DFT results

With DFT-PBE, we obtain for bismuth antimonide (BiSb) (R3m) a lowest zone-center optical phonon frequency (negative if imaginary) of 93.73 1/cm. With DFT-PBEsol, we obtain for Ge₂NiPt₃Si₂ (Pm) (biaxially strained by -1.5% in the (001) plane) a DOS within ~0.2 eV of EF of 0.297 states/eV per atom, an energy relative to the unstrained structure of 5.456 meV per atom and a mean in-plane stress σ∥ (positive = tensile) of -3.846 GPa. Calculations on RuPtInSb (Cm) (+2.4% biaxial strain in the (001) plane, other dimensions held) with SevenNet-l3i5 (machine-learned potential) yield an energy relative to the unstrained structure of 17.79 meV per atom and a mean in-plane stress σ∥ (positive = tensile) of 5.691 GPa. Calculations on chalcopyrite AlCuS₂ (uniaxially strained by +4.5% along [100], zero transverse strain) with DFT-PBE yield a mean nearest-neighbor separation of 2.326 angstrom, a d_min(Al–first shell) of 2.310 angstrom and a longest Al bond length in the first coordination shell of 2.311 angstrom. With DFT (LDA), we obtain for Bi₂O₂S (I4/mmm) a cell volume per atom of 17 Å³/atom. In experiments on CSi (P63mc), the volume is 10.34 Å³/atom (8-layer polytype, diffraction). With PET-OMAD-S (machine-learned potential), we obtain for 8H-CSi (P6₃mc) a cell volume per atom of 10 Å³/atom. Experiment gives Mn2O7V2 (beta, monoclinic, C2/m) a = 6.713, b = 8.725, c = 4.969 Å (diffraction, on the paper's own axes). Experiment gives unstrained Mn2O7V2 (thortveitite type, C2/m) a density of 3.79 g/cm³ (pycnometry). With DFT-r2SCAN, we obtain for thortveitite-type Mn₂O₇V₂ (biaxially strained by +3% in the (100) plane) a length of lattice vector b of 8.982 angstrom, a unit cell dimension c of 5.160 angstrom, a calculated density of 3.823 g cm⁻³, a mean nearest-neighbor separation of 1.809 angstrom and a d_min(Mn–first shell) of 2.077 angstrom. With DFT-r2SCAN, we obtain for antiperovskite Ca3NBi (Pm-3m) a lowest zone-center optical phonon frequency (negative if imaginary) of 103.1 1/cm. Calculations on IMoSb (P6̄m2) (1.5 GPa) with DFT (LDA) yield a DOS within ~0.2 eV of EF of 0.931 states/eV per atom. Calculations on face-centered cubic Ta with PET-OMat-S (machine-learned potential) yield an energy per atom referenced to the P42/mnm structure of 240.0 meV per atom. Calculations on CCrNTi (R3m) with DFT-PBEsol (remark: not the ground state) yield a DOS within ~0.2 eV of EF of 0.754 states/eV per atom, a ⟨vF⟩ of 2.348 10⁵ m/s, a spin polarisation near the Fermi level of 42.49 % and a maximum site-projected spin moment of 1.608 Bohr magnetons. Calculations on silver copper chloride (AgCuCl₂) (P3m1) with DFT (LDA) (remark: without LO-TO splitting) yield a top zone-centre optical mode of 291 1/cm.